rVV10 predicts that AgNCO [#8] has a volume per atom of 14.7 Å3/atom.
PET-OMat-S (machine-learned potential) predicts that NbMo<sub>5</sub>W<sub>3</sub> [#44] has a formation enthalpy of -0.04 eV per atom.
DFT-HSE06 gives RuCo<sub>2</sub>NiAl<sub>2</sub> [#156] (at a pressure of 2.5 GPa) a volume per atom of 12.1 Å3/atom.
DFT-r2SCAN predicts that VIr<sub>3</sub>Ga<sub>2</sub> [#123] (at a pressure of 5 GPa) has a second-order elastic constant C<sub>44</sub> of 134.8 GPa, a Poisson's ratio (Voigt–Reuss–Hill average) of 0.321, a longitudinal wave velocity of the polycrystalline aggregate of 5.297 km s⁻¹, an aggregate shear-wave velocity V<sub>S</sub> of 2.722 km s⁻¹ and a Debye temperature Θ<sub>D</sub> from the average sound velocity of 380.8 K.
DFT (LDA) predicts that C<sub>14</sub>H<sub>4</sub>S<sub>12</sub> [#2] has a calculated E<sub>gap</sub> of 0.86 eV.
DFT-HSE06 gives CdZnSSe [#186] a calculated E<sub>gap</sub> of 2.25 eV. Experimentally, Cd0.5Zn0.5S0.5Se0.5 (wurtzite, P63mc) has a band gap of 2.43 eV (film, 300 K, optical transmission).
WC gives Ca3Cd2Ge4 [C2/m] (on the lattice of Ca3In2Ge4) a N(E) within ~0.2 eV of E<sub>F</sub> of 0.345 states/eV per atom.
DFT-r2SCAN predicts that Tl<sub>2</sub>SbBi [#115] has a second-order elastic constant C<sub>13</sub> of 28.19 GPa, a second-order elastic constant C<sub>33</sub> of 44.34 GPa, a second-order elastic constant C<sub>44</sub> of 17.18 GPa, a Poisson's ratio (Voigt–Reuss–Hill average) of 0.332, a longitudinal wave velocity of the polycrystalline aggregate of 2.530 km s⁻¹ and an aggregate shear-wave velocity V<sub>S</sub> of 1.268 km s⁻¹.
PET-MAD-S 1.6+D3(BJ) (machine-learned potential) predicts that Mg<sub>6</sub>Zn<sub>3</sub>HgS<sub>2</sub>Te<sub>8</sub> [#8] ((100) plane strained biaxially by -1%) has a volume per atom of 29.2 Å3/atom.
DFT-r2SCAN predicts that tetragonal intermetallic Ta2Co2AlBi [I-42d, no. 122] has a calculated E<sub>gap</sub> of 1.11 eV.
DFT-r2SCAN gives Ba<sub>3</sub>NiNb<sub>2</sub>O<sub>9</sub> (barium nickel niobate) [#164] (-2.25% uniaxial deformation along [11-20], cell otherwise fixed) a conduction-band effective mass of 1.15 m_e.
DFT-r2SCAN predicts that BeMg3S4 [I-42m] has a hole effective mass (harmonic mean over directions) of 0.677 m_e.
HSE12s predicts that Ba<sub>2</sub>PdAg<sub>3</sub>Ga<sub>4</sub> [#115] has a volume per atom of 23.5 Å3/atom.
MACE-MPA-0 (machine-learned potential) gives Au<sub>8</sub>Zn<sub>2</sub>Cd [#12] a bulk modulus of 112 GPa.
DFT-PBEsol predicts that CdPb<sub>5</sub>S<sub>2</sub>Se<sub>4</sub> [#1] (in the CdHg<sub>5</sub>S<sub>2</sub>Se<sub>4</sub> lattice) (remark: doubtful) has a hole effective mass (harmonic mean over directions) of 0.528 m_e.
PBEsol+SOC predicts that Co<sub>3</sub>Ni [#194] (uniaxial strain ε = -0.8% along [1-100]) has a net magnetization of 1.36 Bohr magnetons per atom.
DFT-r2SCAN gives Hf<sub>2</sub>CSb [#194] a lattice parameter a of 3.424 angstrom, a unit-cell parameter c of 13.67 angstrom, a crystal density of 11.75 g/cm^3 and a mean distance to the closest neighbouring atom of 2.475 angstrom.
DFT-PBEsol predicts that Hf2S3 [C2/m] has a Debye temperature Θ<sub>D</sub> from the average sound velocity of 327.4 K.
DFT-PBEsol predicts that rhombohedral ordered ErTe0.5S0.5 [R-3m] has an average band velocity magnitude at E<sub>F</sub> of 0.589 10⁵ m/s, a DOS spin polarization near E<sub>F</sub> of -91.86 % and a maximum local spin moment of 2.349 Bohr magnetons.
DFT (LDA) predicts that InMo [#129] (remark: doubtful) has an average band velocity magnitude at E<sub>F</sub> of 4.889 10⁵ m/s.
DFT-PBEsol gives Zr<sub>7</sub>Mn<sub>2</sub> [#12] (in the Ti<sub>7</sub>Mn<sub>2</sub> lattice) a calculated E<sub>gap</sub> of 0.00 eV.
HSE06+BSE gives BaSrCl4 [P4/mmm] an index of refraction at 589 nm (excitons included) of 1.857.
TASK predicts that HfTi<sub>3</sub>Si<sub>2</sub>C<sub>6</sub> [#156] (uniaxial strain ε = +2.4% along [11-20]) has a hole effective mass (harmonic mean over directions) of 2.240 m_e.
DFT-r2SCAN predicts that TaNbInB [#164] (in the TaNbInC lattice) has a bulk modulus of 195 GPa.